First-principles data

We ran GGA-PBE on Ta2TiVC4 [P2/m] (+2% biaxial strain in the (001) plane) and found that its DOS near EF (about ±0.2 eV) is 0.428 states/eV per atom, its energy relative to the unstrained structure is 15.51 meV atom⁻¹ and its avg. in-plane stress (+ = tension) is 11.52 GPa. When ordered TlCl0.5I0.5 [Amm2, #38] (uniaxial [100] strain of -4.5%) is calculated with GLLB-SC, the electron effective mass is 0.44 m_e. We ran MACE-MPA-0 (machine-learned potential) on ordered Mg0.5Zn0.5Se [P3m1, #156] (uniaxial [1-100] strain of +1%) and found that its volume is 25.6 A^3/atom. We ran PBE+rVV10L on RuWAl [I4mm, #107] (at 16 GPa) and found that its DOS near EF (about ±0.2 eV) is 0.427 states/eV per atom and its average Fermi velocity is 5.070 10⁵ m/s. When CrCu2Na4O6 [Cm, #8] is calculated with r²SCAN, the calculated E_CBM − E_VBM over the mesh k-points only (may exceed the true Eg, taken as 0 if below 0.1 eV) is 0.00 eV. We ran rev-vdW-DF2 on ordered GeSe0.5Te0.5 [Pmn21, #31] and found that its calculated lowest direct band-gap energy E_dir is 0.466 eV. As measured, FeO (Fm-3m) has an ordered moment of 4.03 μB (for Fe, for the composition Fe₀.₉₉O, at 8 K, by neutron diffraction, on a powder). We ran r²SCAN on iron monoxide [Fm-3m, #225] (I4/mmm before relaxation) and found that its DOS near EF (about ±0.2 eV) is 0.637 states/eV per atom, its spin polarization near EF is -99.64 %, its largest local magnetic moment (spin contribution) is 3.684 μ_B and its energy difference ΔE vs. the rock salt (B1) structure is 0.00 meV atom⁻¹. We ran GGA-PBEsol on cubic SrHfO3 [Pm-3m] and found that its volume is 13.7 A^3/atom. When ordered In0.5Ga0.5N [Cm, #8] is calculated with GGA-PBEsol, the d_min(N–first shell) is 1.917 angstrom and the longest center-to-vertex distance in the N coordination polyhedron is 2.175 angstrom. When ordered Mg0.5Zn0.5F2 [I41/amd, #141] is calculated with SevenNet-0 (machine-learned potential) (remark: without LO-TO splitting), the highest optical phonon frequency at Γ is 439 cm^-1. We ran GGA-PBE on FeMnLi2O4 [P2, #3] (biaxially strained by -1.5% in the (001) plane) (remark: doubtful) and found that its unit cell dimension c is 4.368 angstrom, its longest center-to-vertex distance in the O coordination polyhedron is 2.203 angstrom and its εzz (z normal to the (001) plane) is 1.753 %. We ran GGA-PBE on GeSi2 [Cm, #8] (at 6 GPa) (remark: doubtful) and found that its electron effective mass is 0.28 m_e. Experiment gives unstrained SrTiO3 (Pm-3m) a band gap of 3.2 eV (bulk). We ran GW (G₀W₀@PBE) on cubic strontium titanium trioxide (uniaxial [001] strain of +1.5%) and found that its calculated bandgap is 3.12 eV. We ran PBE+SOC on InSbPAs [Pmm2, #25] (fixed InGaPAs cell) (remark: doubtful) and found that its average Fermi velocity is 5.512 10⁵ m/s. We ran r2SCAN+rVV10+SOC on InGa2AsSb2 [P3m1, #156] and found that its DOS near EF (about ±0.2 eV) is 0.042 states/eV per atom. When TaHf2CN2 [Pm, #6] is calculated with PET-MAD-S 1.6 (machine-learned potential), the B0 is 237 GPa.